Task: estimate the r2SCAN result for HgNd (space group Pm3̄m, cubic).
Answer: density 10.33 g/cm³, energy above competing phases -39 meV/atom and states at Fermi level 1.10 per eV per atom

Q: What does r2SCAN give for ZrTiCr2Ge2 (space group P-62m)?
A: The net moment is 0.6 μB per atom.

Task: estimate the r2SCAN result for AsCu₂FO₄ (space group C2/c, monoclinic).
Answer: volume 12 Å³ per atom

Q: What does r²SCAN+U give for Cr2TeO5 (space group P21/m)?
A: The energy of formation is -1.8 eV per atom.

Q: What does r²SCAN+U give for Mn₂O₈Sr₃ (space group Imm2, orthorhombic)?
A: The largest atomic moment is 1.73 μB, the magnetisation is 0.25 T and the lead of parallel spins over the best other order is 1 meV per magnetic atom.

Task: estimate the r2SCAN result for EuO₆Sr₂W (space group P2₁/c, monoclinic).
Answer: density 6.94 g/cm³, energy above competing phases -6 meV/atom, cohesive energy 6.08 eV/atom and states at Fermi level 0.15 per eV per atom

Task: estimate the r2SCAN result for AgTi₂Zn (space group I4/mmm, tetragonal).
Answer: net moment 0.0 μB per atom

Q: What does r²SCAN+U give for FeKO₂ (space group Ama2, orthorhombic)?
A: The volume is 18 Å³ per atom.
In experiments on FeKO2 (Pbca), the volume is 15.55 Å³/atom (diffraction).